{"compound": "CF-type monocalcium aluminate", "system": "(001)-plane biaxial strain: +1.5%", "method": "HSE06", "calculated band gap [eV]": 6.87}
{"compound": "TaTi", "space_group": "P4/nmm, no. 129", "method": "WC", "calculated band gap [eV]": 0.00}
{"compound": "Ga₁₃P₂", "space_group": "R3̄m, no. 166", "method": "PBEsol", "calculated band gap [eV]": 0.00}
{"compound": "As₄LaSc₃Te₄", "space_group": "Pm, no. 6", "method": "HSE06", "calculated band gap [eV]": 0.35}
{"compound": "LiAlO2", "space_group": "I-42d", "system": "I-42d order", "method": "HSE06", "calculated band gap [eV]": 6.96}
{"compound": "AgScSe₂", "space_group": "C2/m, no. 12", "method": "optB86b-vdW", "calculated band gap [eV]": 1.05}
{"compound": "CaCd", "space_group": "Pnma, no. 62", "method": "r²SCAN+D4", "calculated band gap [eV]": 0.00}
{"compound": "Co₅CuTi₆", "space_group": "Cmmm, no. 65", "method": "BLYP", "calculated band gap [eV]": 0.00}
{"compound": "Cu₃Ti₂", "space_group": "P4/nmm, no. 129", "system": "(001)-plane biaxial strain: +2.4%", "method": "HLE17", "calculated band gap [eV]": 0.00}
{"compound": "Bi₂MgO₆", "space_group": "P3̄1m, no. 162", "method": "LAK", "calculated band gap [eV]": 0.62, "lab value": "Bi2MgO6 (P42/mnm): band gap = 1.8 eV (powder, optical band gap)"}
{"compound": "NbPt2SSe5", "space_group": "P3m1", "method": "GFN1-xTB (tight binding)", "calculated band gap [eV]": 0.00}
{"compound": "half-Heusler NiSbY", "method": "AM05+U", "calculated band gap [eV]": 0.00}
{"compound": "Al₄AsGa₂P₅", "space_group": "P3m1, no. 156", "method": "GW (G0W0 from HSE06)", "calculated band gap [eV]": 2.29}
{"compound": "MgLa2SnO6", "space_group": "R-3", "method": "HSE06", "calculated band gap [eV]": 5.97}
{"compound": "Rh3CoCu6Al2", "space_group": "Cm", "method": "HSE06", "calculated band gap [eV]": 0.00}
{"compound": "BaIrLa₂", "space_group": "R3̄m, no. 166", "system": "(0001)-plane biaxial strain: -0.5%", "method": "HSE06", "calculated band gap [eV]": 0.00}